Simulation summary

PdPb2 (space group I4/mcm) by MACE-MPA-0 (machine-learned potential) -> average volume per atom 24.3 Å^3/atom [experimental value: volume 22.95 Å³/atom (diffraction)]
Pb₂Bi₂S₅ (space group P-3m1) by r2SCAN+rVV10 -> average volume per atom 26.2 Å^3/atom
SmPtSi (space group I4₁md) by r2SCAN meta-GGA -> average volume per atom 21.3 Å^3/atom
Cs₂As₃ (space group Fmmm) by PBEsol+D3(BJ) -> average volume per atom 35.8 Å^3/atom
Sn2ZrF8 (space group C2/m) by rVV10 -> average volume per atom 17.2 Å^3/atom
NaGeSb (space group P6₃mc) by PET-OMat-S (machine-learned potential) -> average volume per atom 28.6 Å^3/atom
ZrPtNi₃Pd (space group R3m) by DFT (PBEsol) -> average volume per atom 13.4 Å^3/atom
In₃Ga₂As₂Sb₃ (space group C2) by r2SCAN meta-GGA -> average volume per atom 29.8 Å^3/atom
Li2AlGaSe4 (space group C2) by PET-OMat-S (machine-learned potential) -> average volume per atom 23.9 Å^3/atom
Sr2Pt8SbP11 (space group P1) by r2SCAN meta-GGA -> average volume per atom 18.0 Å^3/atom
1T-TaSe₂ (space group P-3m1) by DFT-LDA -> average volume per atom 20.4 Å^3/atom [experimental value: TaSe2 (P63/mmc): volume 21.75 Å³/atom (diffraction)]
KNa₂VO₄ (space group I-42m) by r2SCAN+rVV10 -> average volume per atom 14.6 Å^3/atom
Pd₃Al (space group I4/mcm) by PET-OMat-S (machine-learned potential) -> average volume per atom 14.9 Å^3/atom
Yb₂AgAuIn₄ (space group Amm2) by DFT (PBEsol) -> average volume per atom 22.7 Å^3/atom
beta-InSe (space group P6₃/mmc) by r2SCAN+rVV10 -> average volume per atom 29.6 Å^3/atom
Sr₃GaO (space group Pm-3m) by HSE06 hybrid DFT -> average volume per atom 27.1 Å^3/atom
Rb₄OBr₂ (space group I4/mmm) by HSE06 hybrid DFT -> average volume per atom 37.2 Å^3/atom [experimental value: volume 36.52 Å³/atom (diffraction)]
CdInGaSe₂Te₂ (space group C2) by DFT (PBEsol) -> average volume per atom 30.1 Å^3/atom
La₃RuTe (space group C2/m) by r2SCAN meta-GGA -> average volume per atom 30.5 Å^3/atom
Ca₂Ir₂GaAl (space group C2/c) by DFT (PBEsol) -> average volume per atom 19.9 Å^3/atom
ZrNiPt₇ (space group Fmm2) by r2SCAN meta-GGA -> average volume per atom 15.3 Å^3/atom
LiBaGaP₂ (space group C2/m) by r2SCAN+D3(BJ) -> average volume per atom 21.7 Å^3/atom
Hf₄Se₅S₃ (space group Pm) by rVV10 -> average volume per atom 25.0 Å^3/atom
Ti₄CuAg₅ (space group Amm2) by DFT (PBEsol) -> average volume per atom 16.1 Å^3/atom